{"compound": "Li2BiNbSe6", "space_group": "P4/m", "system": "at 1 GPa", "method": "LDA", "electronic density of states near the Fermi level (within about 0.2 eV) [states/eV per atom]": 0.357}
{"compound": "infinite-layer CaCuO2", "method": "WC", "electronic density of states near the Fermi level (within about 0.2 eV) [states/eV per atom]": 0.180, "mean Fermi velocity ⟨v_F⟩ [10⁵ m/s]": 6.553, "shear modulus (VRH average) [GPa]": 75.29, "E_Hill [GPa]": 190.6, "elastic stiffness constant C11 [GPa]": 336.0, "elastic stiffness constant C12 [GPa]": 157.5}
{"compound": "PtNiGeSi", "space_group": "Pm", "system": "+2.4% biaxial strain in the (001) plane", "method": "PBEsol", "electronic density of states near the Fermi level (within about 0.2 eV) [states/eV per atom]": 0.337}
{"compound": "MgNi4PbSi2", "space_group": "P-6m2", "method": "PBEsol", "electronic density of states near the Fermi level (within about 0.2 eV) [states/eV per atom]": 0.299}
{"compound": "ReSSe", "system": "2D sheet", "method": "r2SCAN", "electronic density of states near the Fermi level (within about 0.2 eV) [states/eV per atom]": 0.440}
{"compound": "beta-FeB", "space_group": "Pnma", "system": "spins alternating (010) planes", "method": "LDA", "electronic density of states near the Fermi level (within about 0.2 eV) [states/eV per atom]": 1.007, "maximum atom-resolved spin moment [μ_B]": 0.787, "relative energy vs. the run started from ferromagnetic order [meV per Fe atom]": 62.82, "experimental value": "FeB (Pnma): ordered moment 1.1 μB (for Fe, 4 K, magnetisation)"}
{"compound": "hexagonal BaSn5", "space_group": "P6/mmm, no. 191", "method": "PBEsol", "electronic density of states near the Fermi level (within about 0.2 eV) [states/eV per atom]": 0.500}
{"compound": "rock salt titanium(III) nitride", "system": "under uniaxial strain of +1.5% in the [110] direction", "method": "WC", "electronic density of states near the Fermi level (within about 0.2 eV) [states/eV per atom]": 0.409, "mean Fermi velocity ⟨v_F⟩ [10⁵ m/s]": 7.196}
{"compound": "rhombohedral ZrWSiN", "space_group": "R3m, no. 160", "system": "lattice parameters set to ZrTaSiN values", "method": "PBE", "electronic density of states near the Fermi level (within about 0.2 eV) [states/eV per atom]": 0.661, "mean Fermi velocity ⟨v_F⟩ [10⁵ m/s]": 3.245}
{"compound": "tetragonal Ni3IrGe2Si2", "space_group": "I4mm, no. 107", "system": "under uniaxial strain of -1% in the [110] direction", "method": "r2SCAN", "electronic density of states near the Fermi level (within about 0.2 eV) [states/eV per atom]": 0.215}
{"compound": "Ni2CuSn", "space_group": "P-6m2", "method": "PBE", "electronic density of states near the Fermi level (within about 0.2 eV) [states/eV per atom]": 0.589, "elastic stiffness constant C11 [GPa]": 110.3, "elastic stiffness constant C12 [GPa]": 125.9, "elastic stiffness constant C13 [GPa]": 96.69, "elastic stiffness constant C33 [GPa]": 174.9, "elastic stiffness constant C44 [GPa]": 41.52}
{"compound": "LiO", "space_group": "P42/mmc", "method": "r2SCAN+rVV10", "electronic density of states near the Fermi level (within about 0.2 eV) [states/eV per atom]": 0.363, "mean Fermi velocity ⟨v_F⟩ [10⁵ m/s]": 4.189}
{"compound": "Ge2InSbTe5", "space_group": "P3m1", "system": "+0.5% uniaxial strain along [11-20]", "method": "rev-vdW-DF2", "electronic density of states near the Fermi level (within about 0.2 eV) [states/eV per atom]": 0.333, "E_strain [meV per atom]": 0.085, "uniaxial stress (+ tensile, − compressive) [GPa]": 0.199}
{"compound": "orthorhombic Co3Ru2PtSi3", "space_group": "Amm2, no. 38", "system": "lattice parameters set to Pd3Ru2PtSi3 values", "method": "WC", "electronic density of states near the Fermi level (within about 0.2 eV) [states/eV per atom]": 0.997, "spin polarization near E_F [%]": -46.05, "maximum atom-resolved spin moment [μ_B]": 1.491}
{"compound": "SnVS2Te2", "space_group": "P-6m2", "method": "optB86b-vdW", "electronic density of states near the Fermi level (within about 0.2 eV) [states/eV per atom]": 0.338, "spin polarization near E_F [%]": -17.94, "maximum atom-resolved spin moment [μ_B]": 0.840}
{"compound": "rhombohedral ZrSi3C2Ge2", "space_group": "R3m, no. 160", "system": "10 GPa", "method": "PBEsol", "remark": "doubtful", "electronic density of states near the Fermi level (within about 0.2 eV) [states/eV per atom]": 0.353}
{"compound": "cubic trizinc diphosphide", "space_group": "Pn-3m, no. 224", "method": "PBE+rVV10L", "electronic density of states near the Fermi level (within about 0.2 eV) [states/eV per atom]": 0.129}
{"compound": "orthorhombic Ru3Pt", "space_group": "Pmm2, no. 25", "method": "PBEsol", "electronic density of states near the Fermi level (within about 0.2 eV) [states/eV per atom]": 1.069, "mean Fermi velocity ⟨v_F⟩ [10⁵ m/s]": 3.873}
{"compound": "L12 ScIr3", "space_group": "Pm-3m, no. 221", "system": "lattice parameters set to ScPt3 values", "method": "r2SCAN", "electronic density of states near the Fermi level (within about 0.2 eV) [states/eV per atom]": 1.038, "mean Fermi velocity ⟨v_F⟩ [10⁵ m/s]": 3.852}
{"compound": "Hg2O", "space_group": "Pn-3m", "method": "PBE+D3(BJ)", "remark": "doubtful", "electronic density of states near the Fermi level (within about 0.2 eV) [states/eV per atom]": 0.246}
{"compound": "hexagonal beryllium", "space_group": "P6_3/mmc, no. 194", "system": "+1.6% (0001) biaxial strain, out-of-plane dimension fixed", "method": "PBEsol", "electronic density of states near the Fermi level (within about 0.2 eV) [states/eV per atom]": 0.064, "average in-plane normal stress (+ tensile, − compressive) [GPa]": 5.239}
{"compound": "tetragonal Sr2IrNiO6", "space_group": "I4/m, no. 87", "method": "LDA", "remark": "doubtful", "electronic density of states near the Fermi level (within about 0.2 eV) [states/eV per atom]": 1.174, "spin polarization near E_F [%]": 5.53}
{"compound": "cubic LiCdAuSn", "space_group": "F-43m, no. 216", "method": "r2SCAN", "electronic density of states near the Fermi level (within about 0.2 eV) [states/eV per atom]": 0.227, "mean Fermi velocity ⟨v_F⟩ [10⁵ m/s]": 10.82}
{"compound": "hexagonal carborundum", "space_group": "P6_3/mmc, no. 194", "method": "RPBE+D3", "electronic density of states near the Fermi level (within about 0.2 eV) [states/eV per atom]": 0.113, "relative energy vs. the Cm polymorph [meV per atom]": 38.30}